DFT results

Within DFT-LDA, Y3Ag2PdSi2Ge [Amm2] is found to have a density of states within about 0.4 eV of the Fermi level of 0.413 states/eV per atom.
The (1 0 1) surface of Ag2 Br4 Hg1 [I-42m] (slab thickness = 5.4 Å) was studied in GGA-PBEsol, where its electron affinity equals 4.38 eV.
Within MN12-SX, a substitutional Na impurity at the Ag site ($\mathrm{Na_{Ag}}$) in Ag3 Te4 V1 [P-43m] (1 out of 12) is found to have a calculated widest gap near the Fermi level of 1.238 eV and a calculated gap between filled and empty levels of 1.238 eV.
A substitutional Mo impurity at the Pt site ($\mathrm{Mo_{Pt}}$) in isoferroplatinum (FePt$_3$) (1 out of 24) was studied in GGA-PBEsol (remark: not the ground state; doubtful), where its lattice constant a equals 3.856 Å, its mean distance from the doped site to its 12 nearest neighbours equals 2.700 Å and its change in volume per atom equals -0.185 %.
Within r²SCAN, Al3 Co2 Hf3 Rh1 [P31m] is found to have a density of states within about 0.4 eV of the Fermi level of 0.625 states/eV per atom.
A neutral Se vacancy (site 3 of 4) in HfPt2S2Se4 [P3m1] (36-atom cell, from the pure elements) was studied in MS0 (remark: doubtful: it includes the strain energy of another functional's geometry), where its defect formation energy equals 1.99 eV.
Within r²SCAN+D3(BJ), a substitutional vanadium impurity at the Ta site in 1T-TaS$_2$ (1 out of 9) is found to have a lattice constant a of 3.374 Å, a lattice constant c of 5.903 Å, a mean distance from the doped site to its 6 nearest neighbours of 2.448 Å and a change in volume per atom of 0.348 %.
ordered Ga$_{0.8}$Al$_{0.2}$N [Imm2] was studied in B1WC, where its calculated widest gap near the Fermi level equals 3.331 eV and its calculated gap between filled and empty levels equals 3.331 eV. Experimentally, Ga0.8Al0.2N (alloy, P63mc) has a band gap of 3.81 eV (film, photoluminescence peak).
A substitutional Pb impurity at the Ge site ($\mathrm{Pb_{Ge}}$) in Ge1 Sc1 [Pnma] (doped with 6.25% lead) was studied in HISS, where its density of states within about 0.4 eV of the Fermi level equals 0.345 states/eV per atom.
The (0 0 1) surface of Mg1 Ru6 V5 [Immm] (slab thickness = 18.9 Å) was studied in HSE12s (remark: doubtful: it includes the strain energy of another functional's geometry), where its surface energy equals 2.98 J/m2.
Within HISS, the (001) surface of TlCdBr3 [Pnma] (7.6 Å film) is found to have a calculated smallest direct gap of 4.685 eV.
Within HSE03, the (1 1 0) surface of Ag1 In8 [I4/mmm] (slab thickness = 13.9 Å) is found to have a density of states within about 0.2 eV of the Fermi level of 0.388 states/eV per atom.
A substitutional Fe impurity at the Ge site ($\mathrm{Fe_{Ge}}$) in CdGeP$_2$ chalcopyrite (1 out of 8) was studied in PBEsol+DMFT, where its largest lasting moment of a d shell in the paramagnet equals 0.306 μB and its largest instantaneous moment of a d shell equals 1.628 μB.
The (10-10) surface of Cl6 Cs2 Pb1 [P-3m1] (slab thickness = 18.9 Å) was studied in HSE, where its electron affinity equals 4.55 eV.
Within r²SCAN, the (0 1 0) surface of Li1 Na1 Te1 [Pnma] (slab thickness = 11.4 Å) is found to have an electron affinity of 2.18 eV.
Nb8Au [I4/mmm] was studied in SOGGA, where its density of states within about 0.2 eV of the Fermi level equals 0.889 states/eV per atom.
A substitutional P impurity at the Te site ($\mathrm{P_{Te}}$) (8-fold site) in Ge1 Ni6 Te2 [I4mm] (1 out of 8) was studied in HSE, where its substitution energy equals -0.90 eV.
Al2 As8 Ga5 In1 [C2] was studied in GGA-PBEsol, where its energy of formation equals -0.32 eV/atom.
Within SevenNet-l3i5 (machine-learned potential), Cl1 O4 P1 U1 [Cmcm] is found to have an energy of formation of -2.50 eV/atom.
A substitutional vanadium impurity at the Ta site in Mn1 Mo1 Ta2 [P4/mmm] (1 out of 16) was studied in GGA-PBEsol, where its density of states within about 0.4 eV of the Fermi level equals 0.640 states/eV per atom.
A substitutional Ta impurity at the Sc site ($\mathrm{Ta_{Sc}}$) in B2 Rh5 Sc2 Ti1 [P4/mbm] (1 out of 8) was studied in GGA-PBEsol, where its substitution energy equals 1.72 eV.
TaNbNi2 [Imma] was studied in r²SCAN, where its energy of formation equals -0.19 eV/atom.
Within GGA-PBEsol, the (1 0 0) surface of Hf2 Ir1 Si2 [Immm] (slab thickness = 3.8 Å) is found to have a calculated band gap of 0.00 eV.
Within DD-RSH-CAM, Ba2 O6 Sn1 Ti1 [Amm2] is found to have a calculated widest gap near the Fermi level of 5.019 eV and a calculated gap between filled and empty levels of 5.019 eV.